First-principles data

Within LDA+U, Pu2O3 [P-3m1] is found to have a maximum spin magnetic moment on a single atom of 5.081 μB. As measured, it has an ordered moment of 0.6 μB (for Pu, below 19 K, by neutron diffraction, on a polycrystal).
BaCr2O5 [Pmmn] was studied in PBEsol+U, where its maximum spin magnetic moment on a single atom equals 2.016 μB.
Ag3RuF7 [Cm, No. 8] was studied in LDA, where its maximum spin magnetic moment on a single atom equals 1.427 μB.
Mn2GeSe4 [I-42m, No. 121] was studied in LDA, where its maximum spin magnetic moment on a single atom equals 3.484 μB.
Within PBEsol, MnPd5Bi [P4/mmm] (spins up-up-down) is found to have a maximum spin magnetic moment on a single atom of 3.915 μB, a near-Fermi-level density of states (DOS, window half-width ≈ 0.4 eV) of 0.541 states/eV per atom and a spin polarization near the Fermi level of 7.00 %.
Ba3HfMn2O9 [P-3m1, No. 164] (under +1.5% shear between [0001] and [11-20]) was studied in PBEsol+U, where its maximum spin magnetic moment on a single atom equals 2.854 μB.
Ta2WVTe8 [P3m1, No. 156] ((0001) in-plane biaxial strain of +0.8%) was studied in HSE06, where its maximum spin magnetic moment on a single atom equals 1.513 μB.
CaInNiO4 [P212121] was studied in r2SCAN, where its maximum spin magnetic moment on a single atom equals 1.900 μB.
Hf4VSSe9 [P3m1, No. 156] (with the lattice vectors of Hf4ZrSSe9) was studied in sX-LDA, where its maximum spin magnetic moment on a single atom equals 2.217 μB.
Within HSE12, AcFeO6I [P312, No. 149] is found to have a maximum spin magnetic moment on a single atom of 4.180 μB.
LiMnIrO6 [P-31c, No. 163] was studied in r2SCAN (remark: doubtful), where its maximum spin magnetic moment on a single atom equals 2.634 μB and its energy relative to the P312 ordering equals -1.532 meV per atom.
Within LDA, MoTlOCl4 [C2, No. 5] (uniaxial [001] strain of +3%) is found to have a maximum spin magnetic moment on a single atom of 0.334 μB.
C16H28CuN2O2 [C2/c, No. 15] was studied in r2SCAN+D3(BJ), where its maximum spin magnetic moment on a single atom equals 0.614 μB.
CuCoVO4 [Cmcm, No. 63] was studied in PBE+U, where its maximum spin magnetic moment on a single atom equals 2.710 μB.
Within HSE06, IrTl2SbO8 [Cmmm] is found to have a maximum spin magnetic moment on a single atom of 1.197 μB.
Within r2SCAN+rVV10, T-phase bismuth ferrite (+3% axial strain along [100] at fixed cross-section) is found to have a maximum spin magnetic moment on a single atom of 3.948 μB, a strain energy of 6.995 meV per atom and a uniaxial stress σ (positive in tension) of 6.021 GPa. In the lab, BiFeO3 (R3c) shows an ordered moment of 3.9 μB (for Fe, give or take 0.2, including the spin that spreads onto neighbouring oxygen, at 5 K, by inelastic neutron scattering, on a single crystal).